Calculated properties

tetragonal ordered Mg0.5Zn0.5Te (P-4m2), (110)-plane biaxial strain: +0.8% by HSE06@PBE -> calculated Eg^dir 2.190 eV
zabuyelite (lithium carbonate), (100)-plane biaxial strain: -2.25% by HSE06@PBE -> calculated Eg^dir 7.387 eV; vs expt.: unstrained Li2CO3 (C2/c): optical gap = 7.5 eV (roughly, between 7.1 and 7.6 eV by the onset's assumed shape, at 295 K, by reflection electron energy loss spectroscopy)
Ga2Al2SbAs3 (P-4m2) by SCAN -> calculated Eg^dir 1.051 eV
trigonal ScGaCu2O4 (P-3m1) by GW (G₀W₀@PBE) -> calculated Eg^dir 2.861 eV